Calculated properties

Q: What does rev-vdW-DF2 give for Hf1 Mo1 P4 Ta2 (space group Pmm2, orthorhombic)?
A: The calculated band gap Eg is 0.00 eV.

Task: estimate the HSE06 result for In3SbS2 (space group Fmmm).
Answer: calculated band gap Eg 0.00 eV

Task: estimate the r2SCANh result for Hg2 S3 Se1 Si1 (space group P1, triclinic).
Answer: calculated band gap Eg 1.96 eV

Q: What does PBEsol give for HgZnSTe (space group I212121) (-0.75% uniaxial strain along [001])?
A: The calculated band gap Eg is 0.29 eV.

In experiments on Zr3N4 (phase not stated), the band gap is 2.2 eV (approximate value).
Q: What does r²SCAN give for zirconium(IV) nitride (space group R-3m, rhombohedral)?
A: The calculated band gap Eg is 1.37 eV.

Task: estimate the HSE03 result for In2 La4 O1 (space group I4/mmm, tetragonal).
Answer: calculated band gap Eg 0.00 eV

Task: estimate the PBEsol0 result for Cl2 Cs1 Na1 (space group P4/nmm, tetragonal).
Answer: calculated band gap Eg 6.59 eV

Q: What does sX-LDA give for tetraarsenic triselenide (space group R-3m, rhombohedral) (at p = 1.5 GPa)?
A: The calculated band gap Eg is 0.00 eV.

Task: estimate the rev-vdW-DF2 result for B1 Ga3 N2 P2 (space group P-4m2, tetragonal) (remark: doubtful: the gap is so narrow that the bands may be crossed or inverted).
Answer: calculated band gap Eg 0.13 eV

Q: What does optB88-vdW give for Be1 Mg2 Te5 Zn2 (space group R3m, rhombohedral)?
A: The calculated band gap Eg is 1.63 eV.

Q: What does HSE06 give for Al1 N7 Sc5 Y1 (space group R3m, rhombohedral) (uniaxial strain ∥ [1-100]: -2%)?
A: The calculated band gap Eg is 0.96 eV.

Q: What does HSE06 give for Ca2Ta2O7 (space group P-1)?
A: The calculated band gap Eg is 5.83 eV.

Measurements on unstrained WSe2 (layered bulk crystal, P63/mmc) find a band gap of 1.32 eV (scanning tunnelling spectroscopy).
Q: What does r2SCAN+D3(BJ) give for 2H-tungsten diselenide (under biaxial strain of +0.75% in the (0001) plane)?
A: The calculated band gap Eg is 1.09 eV.

Q: What does rev-vdW-DF2 give for I1 K1 O6 Pt1 (space group P312, trigonal)?
A: The calculated band gap Eg is 2.14 eV.

Task: estimate the r2SCAN+D4 result for RbLiCdS2 (space group I-4m2).
Answer: calculated band gap Eg 2.53 eV

Task: estimate the HSE12s result for I6 Mg1 Pb2 (space group C2/m, monoclinic) (uniaxial strain ∥ [010]: +1.5%).
Answer: calculated band gap Eg 3.12 eV